## GeS (space group Cmcm)
HSE06 results
calculated min. direct gap: 0.71 eV
experimental value: GeS (Pnma): smallest direct gap 1.6 eV (single crystal, room-temperature absorption)

## MgHg2Cd2Te5 (11-20) (space group R3m)
r²SCAN+rVV10 results
E_surf: 0.3 J m⁻²

## Ti2CN (space group R-3m)
optB86b-vdW results
ΔH_f: -1.5 eV/atom

## CdAs2 (space group P-3m1)
r²SCAN+D4 results
shear modulus of elasticity: 22 GPa
Young's modulus of elasticity: 59 GPa

## Th2AsON (space group P3m1)
MPB, on r²SCAN with the gap of HSE06 results
minimum waveguide pitch (two guides, λ = 1550 nm): 1246 nm

## Zr3InN (space group Pm-3m)
r²SCAN results
D_calc: 7.29 g/cm^3
energy relative to competing phases: 98 meV per atom
cohesive energy (E_coh): 5.81 eV/atom
DOS at E_F: 0.81 per eV per atom

## KCu3Te3 (space group R-3)
r²SCAN results
calculated energy gap: 0.0 eV

## Fe4CoSiB2 (space group I4/mcm)
r²SCAN results
mean atomic volume: 10 Å3/atom